ordered W0.25Mo0.75Se2 in Imm2, (010)-plane biaxial strain: +1.6%; PBE+D3(BJ); maximum first-shell bond length around tungsten: 2.544 Å; lattice strain Δd/d0 of the (010) planes: -0.623 %
graphite (C) in P63/mmc, +3% biaxial strain in the (0001) plane; DFT (LDA); volume per atom: 9.0 A^3/atom [observed: unstrained C (P63/mmc): volume = 8.82 Å³/atom (diffraction)]